Simulation summary

NbTa2VO8 (Cmm2, orthorhombic); SevenNet-0 (machine-learned potential); GH: 61.94 GPa; Hill-averaged Young's modulus: 167.9 GPa
cubic ZrBaO3 (Pm-3m, cubic), relaxed from Pm-3m; LDA; GH: 103.9 GPa; Hill-averaged Young's modulus: 260.3 GPa; c11: 349.9 GPa; c12: 88.17 GPa; c44: 88.98 GPa [lab value: shear modulus 103 GPa, Young's modulus 240.5 GPa (polycrystal, 96% dense, 298 K)]
β-Si3N4 (P63/m), started as P63/m; SevenNet-l3i5 (machine-learned potential); GH: 114.7 GPa; Hill-averaged Young's modulus: 294.6 GPa; c11: 385.4 GPa; c12: 179.0 GPa; c13: 105.4 GPa; c33: 499.2 GPa [lab value: shear modulus 125 GPa (β, ceramic, isotropic polycrystal), Young's modulus 304 GPa (β, ceramic, sintered), C11 433 GPa (single crystal, Brillouin scattering), C12 195 GPa (single crystal, Brillouin scattering), C13 120 GPa (β), C33 600 GPa (β, whiskers)]
TiZrPb2O6 (P4/mmm, tetragonal), starting from the P4/mmm structure; MACE-MPA-0 (machine-learned potential); GH: 78.98 GPa; Hill-averaged Young's modulus: 204.6 GPa; c11: 272.3 GPa; c12: 122.6 GPa; c13: 105.8 GPa; c33: 283.2 GPa [lab value: PbZr0.5Ti0.5O3 (alloy): shear modulus 30 GPa (ceramic, sample possibly porous)]
TiSiC2 (P3m1, trigonal), P3m1 site ordering, fraction of unlike pairs = 38%; PET-OMat-S (machine-learned potential); GH: 81.21 GPa; Hill-averaged Young's modulus: 211.2 GPa; highest Γ-point phonon frequency of the simulation cell: 788.6 cm⁻¹; total-energy difference E − E(ordered P63mc): -43.95 meV per atom
Mg2SeTe (R3m); WC; GH: 12.84 GPa; Hill-averaged Young's modulus: 34.90 GPa; c11: 62.99 GPa; c12: 33.09 GPa; c13: 28.65 GPa
MnPtNi2 (Pmm2); SevenNet-0 (machine-learned potential); GH: 56.41 GPa; Hill-averaged Young's modulus: 152.3 GPa
TaNaSeS (P-6m2, hexagonal); LDA; GH: 53.08 GPa; Hill-averaged Young's modulus: 131.4 GPa; c11: 175.0 GPa; c12: 48.17 GPa; c13: 43.87 GPa
CoF2 (P42/mnm); PET-OMat-S (machine-learned potential); GH: 36.27 GPa; Hill-averaged Young's modulus: 96.72 GPa; Voigt-Reuss-Hill Poisson ratio ν_VRH: 0.334; longitudinal sound speed in the polycrystalline material: 5.725 km s⁻¹; transverse wave speed cT in a polycrystalline solid: 2.861 km s⁻¹; elastic-constant Debye temperature TD: 416.1 K [lab value: shear modulus 39.22 GPa (rutile, 298 K, Hill average from single-crystal elastic constants, resonance), Poisson's ratio 0.347 (rutile, 298 K, Hill average from single-crystal elastic constants, ultrasonic pulse), longitudinal speed of sound 5.44 km/s (rutile, polycrystal), transverse speed of sound 2.922 km/s (rutile, 298 K, isotropic Hill average from single-crystal elastic constants, resonance), Debye temperature 422.5 K (rutile, 298 K, from elastic constants, from Hill average sound velocities at room temperature, ultrasonic pulse)]
Ca3Au3SbPAs (P-6); MACE-MPA-0 (machine-learned potential); GH: 21.23 GPa; Hill-averaged Young's modulus: 57.05 GPa; c11: 87.08 GPa; c12: 50.49 GPa; c13: 48.12 GPa; c33: 80.75 GPa
SiCO4 (P2, monoclinic); SevenNet-0 (machine-learned potential); GH: 66.97 GPa; Hill-averaged Young's modulus: 161.1 GPa; Voigt-Reuss-Hill Poisson ratio ν_VRH: 0.203; longitudinal sound speed in the polycrystalline material: 7.867 km s⁻¹; transverse wave speed cT in a polycrystalline solid: 4.803 km s⁻¹; elastic-constant Debye temperature TD: 734.9 K
ordered Ta0.5Nb0.5Sb (Imm2, orthorhombic); PBE (remark: doubtful); GH: 50.13 GPa; Hill-averaged Young's modulus: 133.3 GPa; Voigt-Reuss-Hill Poisson ratio ν_VRH: 0.330; longitudinal sound speed in the polycrystalline material: 4.434 km s⁻¹; transverse wave speed cT in a polycrystalline solid: 2.236 km s⁻¹; elastic-constant Debye temperature TD: 268.8 K
FeIr2Ni (P4/mmm); SevenNet-l3i5 (machine-learned potential) (remark: not the ground state); GH: 96.76 GPa; Hill-averaged Young's modulus: 258.2 GPa; c11: 417.5 GPa; c12: 133.2 GPa; c13: 231.3 GPa; c33: 313.4 GPa
B1 InN; PBEsol; GH: 104.8 GPa; Hill-averaged Young's modulus: 263.2 GPa; c11: 287.8 GPa; c12: 124.9 GPa; c44: 124.1 GPa
InCa2Li (Fm-3m, cubic); MACE-MPA-0 (machine-learned potential); GH: 18.00 GPa; Hill-averaged Young's modulus: 43.61 GPa; c11: 39.82 GPa; c12: 17.85 GPa; c44: 25.06 GPa; Voigt-Reuss-Hill Poisson ratio ν_VRH: 0.211
Ti2N2O (Cmc2_1, orthorhombic); PBE; GH: 29.41 GPa; Hill-averaged Young's modulus: 80.46 GPa; Voigt-Reuss-Hill Poisson ratio ν_VRH: 0.368; longitudinal sound speed in the polycrystalline material: 7.111 km s⁻¹; transverse wave speed cT in a polycrystalline solid: 3.253 km s⁻¹